Pd₃Se₄ (C2/m, no. 12) | SevenNet-0 (machine-learned potential) | E_form -0.31 eV/atom
Zn₃S₂Te (P3m1, no. 156) | revTPSS | E_form -0.54 eV/atom
Ir3Rh5 (P4/mmm) | HSE06 hybrid DFT (remark: doubtful: it includes the strain energy of another functional's geometry) | E_form -0.01 eV/atom
PtAuGa2 (Pmc21) | SevenNet-0 (machine-learned potential) (remark: doubtful: it relaxed to a cell whose proportions differ from the given one's by over 8%) | E_form -0.46 eV/atom
ordered Nb₂Te₀.₅S₂.₅ (Cm, no. 8) | SCAN+rVV10 (remark: doubtful: it includes the strain energy of another functional's geometry) | E_form -1.10 eV/atom
Cd₃Mg₂SSe₄ (R3m, no. 160) | DFT (PBEsol) | E_form -0.85 eV/atom
stannite-type SnHgCu₂Se₄ | r2SCAN meta-GGA | E_form -0.33 eV/atom
Ti₄Zr₂NbHfAs₄ (Amm2, no. 38) | PET-MAD-S 1.6 (machine-learned potential) | E_form -0.99 eV/atom
CdPb₂O₂I₂ (C2/m, no. 12) | r2SCAN+rVV10 | E_form -1.22 eV/atom
Pb₂SnSr₃Ba₃Ge₃ (C2, no. 5) | r2SCAN meta-GGA | E_form -0.72 eV/atom
Pd₆TeS₅ (R32, no. 155) | DFT-LDA (remark: doubtful: it includes the strain energy of another functional's geometry) | E_form -0.30 eV/atom
Ge₄S₆SeTe (R3m, no. 160) | PET-OMat-S (machine-learned potential) | E_form -0.12 eV/atom
Sb2SeTe2 (P-1), sheet, 1 layer | rVV10 | E_form -0.08 eV/atom
Ir₂Ca₃B (C2/c, no. 15) | r2SCAN+D3(BJ)-ATM | E_form -0.51 eV/atom
ScPtNiGa (P63mc) | MACE-MPA-0 (machine-learned potential) | E_form -0.83 eV/atom
Ni₄ZrHf₂Ge₂Si₂ (Imm2, no. 44) | PET-OMat-S (machine-learned potential) | E_form -0.78 eV/atom
FeMnLaSi₂ (I4̄m2, no. 119) | PET-OMat-S (machine-learned potential) | E_form -0.58 eV/atom
ordered LaSe₀.₂₅S₀.₇₅ (Pm3̄m, no. 221) | r2SCAN meta-GGA | E_form -2.40 eV/atom
MgCdS2 (Cm) | r2SCAN meta-GGA | E_form -1.23 eV/atom
Sr5CaO6 (C2/m) | DFT (PBEsol) | E_form -2.86 eV/atom
Mg2Rh2Zn (P4/mbm) | BEEF-vdW (remark: doubtful: it includes the strain energy of another functional's geometry) | E_form -0.42 eV/atom
In₅Ag (Cmmm, no. 65) | DFT (PBEsol) | E_form 0.03 eV/atom
ScPd (Cmcm) | r2SCAN+D3(BJ)-ATM | E_form -0.89 eV/atom [expt.: ScPd (Pm-3m): formation enthalpy -178.6 kJ/mol (powder, direct synthesis calorimetry)]
AlRu₄Nb₃ (P4/mmm, no. 123) | HSE06 hybrid DFT (remark: doubtful: it includes the strain energy of another functional's geometry) | E_form -0.57 eV/atom
VTe5 (Cmcm), sheet, 1 layer | HSE06+D3(BJ) (remark: doubtful: it includes the strain energy of another functional's geometry) | E_form -0.05 eV/atom
LuNbO4 (C2/m) | r2SCAN meta-GGA | E_form -3.35 eV/atom
Ga₂CuZnEu (I2₁2₁2₁, no. 24) | PET-OMat-S (machine-learned potential) | E_form -0.38 eV/atom
Cr₂TiTe₆ (C2/m, no. 12) | OFR2 (remark: doubtful: it includes the strain energy of another functional's geometry) | E_form -0.44 eV/atom
Rb₂SbSnH (P2₁/m, no. 11) | PET-OMat-S (machine-learned potential) | E_form -0.32 eV/atom
V₃B₃C (Cmcm, no. 63) | PET-OMat-S (machine-learned potential) | E_form -0.70 eV/atom
ordered Sn₀.₂₅Ge₀.₇₅ (P2/m, no. 10) | r2SCAN+rVV10 (remark: doubtful: it includes the strain energy of another functional's geometry) | E_form 0.07 eV/atom
Al₅Co₂RhRu₂ (Pm, no. 6) | PET-OMat-S (machine-learned potential) | E_form -0.73 eV/atom